Calculated properties

According to revPBE, IrPt3Ag4 (space group P-6m2) (remark: doubtful: it includes the strain energy of another functional's geometry) has an energy of mixing from IrAg and PtAg in the P-6m2 structure of 26.13 meV/atom.

According to DFT (PBEsol), α-quartz germanium dioxide (space group P3_121, No. 152) has a volume of 13.6 Å³ per atom. In experiments on it, the volume is 13.53 Å³/atom (diffraction).

At the rev-vdW-DF2 level, W-site vanadium (next to 5 S and 1 Te) in ordered WS1.25Te0.75 (space group Cm, No. 8) (sublattice concentration 1/8) (remark: doubtful: it includes the strain energy of another functional's geometry) shows a substitution energy of -0.49 eV.

According to DFT (PBEsol), Fe substituting for Ni (site 2 of 4) in Co5PdNi4 (space group P3m1) (25% Fe) has a lattice constant a of 2.503 Å, a lattice constant c of 20.23 Å, a mean distance from the doped site to its 12 nearest neighbours of 2.499 Å and a change in volume per atom of 0.687 %.

According to DFT (PBEsol), a (11-20)-oriented surface of PbSnSeTe (space group R3m, No. 160) (film thickness 4.4 Å) has a surface energy of 0.26 J/m².

According to DFT (PBEsol), Zr-site Nb in ZrTi2N3 (space group P-3m1, No. 164) (sublattice concentration 1/4) has a substitution energy of 1.22 eV.

At the DFT (PBE) level, a (110)-oriented surface of NbNiSi (space group F-43m, No. 216) (film thickness 5.9 Å) shows a density of states within about 0.2 eV of the Fermi level of 0.558 states/eV per atom.

At the r2SCAN meta-GGA level, L10 FeNi (space group P4/mmm, No. 123) shows a net magnetic moment of 1.77 μB per atom. Measurements on Fe0.5Ni0.5 (alloy, Fm-3m) find a saturation moment per atom of 1.69 μB (experimental value quoted from Swartzendruber et al.).